According to PBEsol, Cr2VNb2N5 (P1) (remark: doubtful) has an electronic density of states near the Fermi level (within about 0.4 eV) of 0.524 states/eV per atom, a spin polarization around the Fermi energy of 3.55 % and a maximum local spin moment of 1.974 Bohr magnetons.
At the PBEsol level, tetrataenite (NiFe) (remark: not the ground state) shows an electronic density of states near the Fermi level (within about 0.4 eV) of 1.262 states/eV per atom and a maximum local spin moment of 2.346 Bohr magnetons. In experiments on NiFe (alloy, Fm-3m), the ordered moment is 2.6 μB (for Fe, neutron diffuse scattering).
According to HSE06, Li$_{9}$Mg$_{2}$CdO$_{3}$ (P$\bar{3}$m1) (with the lattice vectors of Li$_{9}$Mg$_{2}$CoO$_{3}$) has an electronic density of states near the Fermi level (within about 0.4 eV) of 0.333 states/eV per atom.
At the LDA level, RuCo$_{3}$NiAg$_{3}$ (P1) (P1 atomic arrangement with 43% mixed pairs) shows an electronic density of states near the Fermi level (within about 0.4 eV) of 1.089 states/eV per atom, a spin polarization around the Fermi energy of -46.89 % and a maximum local spin moment of 1.693 Bohr magnetons.
According to PBEsol, Ti6NbWFe4 (I4/mmm) has an electronic density of states near the Fermi level (within about 0.4 eV) of 0.715 states/eV per atom.
At the PBEsol level, manganese distannide (I4/mcm) shows an electronic density of states near the Fermi level (within about 0.4 eV) of 0.618 states/eV per atom, a spin polarization around the Fermi energy of -27.76 %, a maximum local spin moment of 2.172 Bohr magnetons, an E$_{MAE}$ (easy axis > 0) of -0.148 meV per atom, an E$_{MCA}$/V (easy axis positive) of -1.264 MJ/m³ and a μ$_{orb}$ of the most magnetic element of 0.035 Bohr magnetons. In experiments on it, the ordered moment is 2.3 μB (tetragonal, for Mn, neutron diffraction).
At the vdW-DF-C09 level, Sr4TiCoO8 (Cmmm) (at 12 GPa) shows an electronic density of states near the Fermi level (within about 0.4 eV) of 0.334 states/eV per atom, a spin polarization around the Fermi energy of -62.83 % and a maximum local spin moment of 0.702 Bohr magnetons.
According to HSE06, Zr2Ti2Ru3N7 (R3m) (-1.5% biaxial strain in the (0001) plane, other dimensions held) has an electronic density of states near the Fermi level (within about 0.4 eV) of 0.137 states/eV per atom, a total energy per atom referenced to zero strain of 11.84 meV per atom and an average in-plane normal stress (+ tensile, − compressive) of -12.73 GPa.
According to HSE06, Zr3GeP (P-1) has an electronic density of states near the Fermi level (within about 0.4 eV) of 0.443 states/eV per atom.
According to PBEsol, AuCu3-type PuAl$_{3}$ (ε$_{biax}$ = +4.5% in the (001) plane, all other strains zero) has an electronic density of states near the Fermi level (within about 0.4 eV) of 1.212 states/eV per atom, a frequency of the highest optical mode at Γ in the computed cell of 256.8 cm⁻¹, a total energy per atom referenced to zero strain of 44.18 meV per atom and an average in-plane normal stress (+ tensile, − compressive) of 7.474 GPa.
According to rev-vdW-DF2, Pt$_{3}$PdSe$_{8}$ (P2/m) has an electronic density of states near the Fermi level (within about 0.4 eV) of 0.218 states/eV per atom and an energy relative to the ordered R$\bar{3}$m structure of 0.903 meV per atom.
According to HSE06, Hf$_{4}$Pd$_{2}$AgAu$_{5}$ (I4mm) (I4mm atomic arrangement with 40% mixed pairs) has an electronic density of states near the Fermi level (within about 0.4 eV) of 0.201 states/eV per atom.
According to r2SCAN, Sr6CTeCl6 (P4/mmm) (on the lattice of Ca6CTeCl6) has an electronic density of states near the Fermi level (within about 0.4 eV) of 0.259 states/eV per atom.
According to HSE06, U$_{2}$Ru$_{3}$Al (P6$_{3}$/mmc) has an electronic density of states near the Fermi level (within about 0.4 eV) of 0.910 states/eV per atom.
According to r2SCAN+rVV10, Ga$_{3}$B$_{4}$N$_{4}$P$_{3}$ (R3m) has an electronic density of states near the Fermi level (within about 0.4 eV) of 0.087 states/eV per atom.
At the r2SCAN+rVV10 level, W$_{3}$GaC$_{2}$ (P6$_{3}$/mmc) shows an electronic density of states near the Fermi level (within about 0.4 eV) of 0.572 states/eV per atom.
At the HISS level, CrAu4 (I4/m) (spins parallel) shows an electronic density of states near the Fermi level (within about 0.4 eV) of 0.249 states/eV per atom, a spin polarization around the Fermi energy of 5.24 % and a maximum local spin moment of 4.160 Bohr magnetons. As measured, CrAu4 (Au4X structure, I4/m) has an ordered moment of 3.2 μB (for Cr, literature magnetic measurement).
At the TASK level, Ir4SiGe (Pmn21) shows an electronic density of states near the Fermi level (within about 0.4 eV) of 0.461 states/eV per atom.
At the BEEF-vdW level, MgTi$_{2}$O$_{4}$ (Fd$\bar{3}$m) shows an electronic density of states near the Fermi level (within about 0.4 eV) of 0.626 states/eV per atom.
At the r2SCAN-L level, C8H6N2O2Te4 (P-1) (-3% biaxial strain in the (010) plane) shows an electronic density of states near the Fermi level (within about 0.4 eV) of 0.092 states/eV per atom.
At the HLE17 level, TaCoGe (P4$_{2}$22) shows an electronic density of states near the Fermi level (within about 0.4 eV) of 0.705 states/eV per atom.
According to r2SCAN, HfIrSi (Pnma) has an electronic density of states near the Fermi level (within about 0.4 eV) of 0.481 states/eV per atom, an isotropic shear modulus μ (Hill approximation) of 124.2 GPa, an E$_{VRH}$ of 315.2 GPa, a Poisson's ratio (Voigt–Reuss–Hill average) of 0.269, a speed of sound (longitudinal, polycrystalline) of 5.284 km/s and a polycrystalline transverse sound velocity of 2.971 km/s.
At the PBEsol level, MnGa$_{2}$Al$_{6}$ (P$\bar{6}$2m) (P$\bar{6}$2m atomic arrangement with 67% mixed pairs) (remark: not the ground state; doubtful) shows an electronic density of states near the Fermi level (within about 0.4 eV) of 0.448 states/eV per atom and an energy per atom referenced to the P$\bar{6}$2m-ordered phase with 0% unlike pairs of 93.05 meV per atom.
At the PBEsol level, Ag$_{2}$AuCu$_{5}$ (Immm) shows an electronic density of states near the Fermi level (within about 0.4 eV) of 0.272 states/eV per atom and an energy relative to the ordered Cmmm structure of -9.723 meV per atom.
At the PBEsol level, Mg$_{4}$Pd$_{3}$Cu (Cmcm) shows an electronic density of states near the Fermi level (within about 0.4 eV) of 0.354 states/eV per atom and an energy relative to the ordered I4/mmm structure of 0.175 meV per atom.
According to TASK, HfTi2MoC2N2 (C2) (C2 order) has an electronic density of states near the Fermi level (within about 0.4 eV) of 0.323 states/eV per atom.
At the r2SCAN level, Pt$_{4}$Te$_{3}$Se$_{5}$ (Pm) shows an electronic density of states near the Fermi level (within about 0.4 eV) of 0.347 states/eV per atom.
At the PBEsol level, Ti$_{7}$Ni$_{6}$ (R$\bar{3}$m) shows an electronic density of states near the Fermi level (within about 0.4 eV) of 1.206 states/eV per atom, an isotropic shear modulus μ (Hill approximation) of 76.58 GPa, an E$_{VRH}$ of 199.6 GPa, a stiffness matrix element C11 of 309.3 GPa, a stiffness matrix element C12 of 95.78 GPa and a stiffness matrix element C13 of 116.5 GPa.
According to r2SCAN, Ti$_{2}$NbCu$_{6}$Al$_{3}$ (P4/mmm) (ε$_{biax}$ = -1.5% in the (001) plane, all other strains zero) has an electronic density of states near the Fermi level (within about 0.4 eV) of 0.466 states/eV per atom, a spin polarization around the Fermi energy of 9.92 % and a maximum local spin moment of 0.748 Bohr magnetons.
At the SOGGA11 level, Hf$_{6}$PtSn (P3) shows an electronic density of states near the Fermi level (within about 0.4 eV) of 0.809 states/eV per atom.
According to MS-PBEl, TaNbCN (Cm) has an electronic density of states near the Fermi level (within about 0.4 eV) of 0.301 states/eV per atom.
According to PBEsol, TiNbAl$_{6}$ (Cmme) (under 4 GPa pressure) has an electronic density of states near the Fermi level (within about 0.4 eV) of 0.305 states/eV per atom.